formula & symmetry & system & method & remark & result & experiment \\
\hline
CsVF3 & Pm-3m & - & HSE06 & - & θ$_D$ from elastic constants 365.1 K & - \\
ordered EuCuSi$_{0.5}$Ge$_{0.5}$ & P$\bar{6}$m2 & - & HISS & doubtful: it relaxed to a cell whose proportions differ from the given one's by over 8% & net spin moment 2.3 Bohr magnetons per atom & - \\
Cs2 F6 Pb1 & P$\bar{3}$m1 & at 4.5 GPa & r2SCAN & - & length of lattice vector a 6.204 Å; c 4.734 Å; calculated density 6.176 g cm⁻³; avg. NN distance r$_{NN}$ 2.257 Å; shortest F–neighbor distance in the first coordination shell 2.067 Å; first-shell F bond distance (max.) 2.067 Å & - \\
B2 Y3 & R$\bar{3}$m & on the lattice of Y3C2 & HSEsol & - & density of states within about 0.2 eV of the Fermi energy 0.854 states/eV per atom & - \\
Pb4CdS5 & I4/m & - & N12-SX & - & calculated E$_{gap}$ 1.6 eV & - \\
Al2 Br6 Ra1 & R3 & on the lattice of RaGa2Br6 & HSEsol & - & calculated E$_{gap}$ 4.2 eV & - \\
Co1 Ir2 Ni1 & C2/m & -0.75% uniaxial strain along [100] & PBEsol+DMFT & - & long-time d-shell moment in the paramagnet (maximum over sites) 0.823 Bohr magnetons; max. instantaneous d moment 1.640 Bohr magnetons; effective mass enhancement 1.745 & - \\
Cu1 Hf1 In1 Ni1 & F$\bar{4}$3m & - & PBEsol & - & calculated E$_{gap}$ 0.0 eV & - \\
InGa3PSb3 & Pmm2 & - & HISS & - & calculated E$_{gap}$ 1.2 eV & - \\
nickel digermanide & I4/mcm & - & r2SCAN & - & density of states within about 0.2 eV of the Fermi energy 0.437 states/eV per atom; free-carrier plasma energy averaged over all directions 5.622 eV; free-carrier plasma energy in the ab plane 5.787 eV; c-axis Drude plasma frequency 5.276 eV; bulk resistivity × MFP, directional mean 10.42 10⁻¹⁶ Ω m²; ρ$_{0λ}$ within the basal plane 9.957 10⁻¹⁶ Ω m² & - \\
BaZnO2 & R-3m & at 3 GPa & revPBE0 & - & calculated lowest direct bandgap 5.557 eV & - \\
lead(IV) chloride & C2/c & at 3 GPa & HSE06+D3(BJ) & without LO-TO splitting & highest phonon wavenumber at q = 0 (without LO–TO splitting) 365 cm-1 & - \\
Ti2Pt2GeSi & R3m & - & PBEsol & without LO-TO splitting & highest phonon wavenumber at q = 0 (without LO–TO splitting) 326 cm-1 & - \\
Ir2 Ti1 Y1 & P4/mmm & - & r2SCAN+D3(BJ) & - & density of states within about 0.2 eV of the Fermi energy 0.746 states/eV per atom; mean Fermi velocity ⟨v$_F$⟩ 3.341 10⁵ m/s; free-carrier plasma energy averaged over all directions 4.525 eV; free-carrier plasma energy in the ab plane 4.321 eV; c-axis Drude plasma frequency 4.907 eV; bulk resistivity × MFP, directional mean 11.42 10⁻¹⁶ Ω m² & - \\
wurtzite BeO & P63mc & -0.75% biaxial strain in the (11-20) plane & r2SCAN & - & strain energy per atom 1.410 meV per atom; average in-plane stress (tensile positive) -3.895 GPa & - \\
r-boron nitride & - & +2% uniaxial strain along [11-20] & LDA & - & volume per atom 9 Å³ per atom & unstrained BN (F-43m): volume 5.91 Å³/atom (diffraction) \\
ordered Ti$_{0.5}$Zr$_{0.5}$C & R$\bar{3}$m & - & WC & - & calculated E$_{gap}$ 0.0 eV & - \\
Br3 I2 In1 Tl4 & C2/m & - & HSE06 & - & calculated E$_{gap}$ 2.5 eV & - \\
Li1 Na1 O4 Si1 Sr1 & I$\bar{4}$ & -3% biaxial strain in the (001) plane, other dimensions held & GW (G₀W₀@PBE) & - & calculated E$_{gap}$ 7.5 eV & - \\
ZrAu2In & Pmmm & - & PBEsol & - & volume per atom 19 Å³ per atom & ZrAu2In (Fm-3m): volume 19.05 Å³/atom (diffraction) \\
Ge1 Hf1 & P6$_3$/mmc & started as wurtzite & MS2 & - & density of states within about 0.2 eV of the Fermi energy 0.158 states/eV per atom; energy difference ΔE with respect to the Fm$\bar{3}$m phase 442.2 meV per atom & - \\
As1 Nb3 & Pm$\bar{3}$n & - & revTPSS & doubtful & density of states within about 0.2 eV of the Fermi energy 0.548 states/eV per atom & - \\
Cd1 In1 Ti10 & C2/m & - & PBEsol & without LO-TO splitting & highest phonon wavenumber at q = 0 (without LO–TO splitting) 256 cm-1 & - \\
VNi6Bi & P4/mmm & -3% biaxial strain in the (001) plane, other dimensions held & PBEsol & - & calculated E$_{gap}$ 0.0 eV & - \\